| Crystal | Symmetry | Case | Method | Theoretical Eg (direct) [eV] | experiment |
|---|---|---|---|---|---|
| BeZnSeTe | P3m1 | - | GW (G₀W₀@PBE) | 2.175 | - |
| Ba3Hf2O7 | I4/mmm | at 1.5 GPa | HSE06 hybrid DFT | 5.310 | - |
| ordered Hf0.5Zr0.5O2 | P-4m2 | +3% uniaxial strain along [110], other dimensions held | HSE06@PBE | 6.095 | - |
| PbCdSSe | R3m | +1% biaxial strain in the (11-20) plane | DFT (PBEsol) | 0.861 | - |
| ordered Ge0.375Si0.625 | Amm2 | - | DFT (PBEsol) | 0.482 | - |
| marcasite FeS2 | Pnnm | - | DFT (PBEsol) | 1.256 | - |
| WSe2 | - | sheet, +4% biaxial strain in its plane | optB86b-vdW | 1.194 | - |
| orthorhombic-I HfO2 | Pbca | +1.6% biaxial strain in the (001) plane, other dimensions held | HSE06@PBE | 5.841 | unstrained HfO2 (monoclinic, P21/c): smallest direct gap 5.61 eV (powder, 300 K, diffuse reflectance) |